## face-centered cubic Ni
DFT-PBEsol results
V/N: 10.4 Å³ per atom
expt.: volume = 10.94 Å³/atom (diffraction)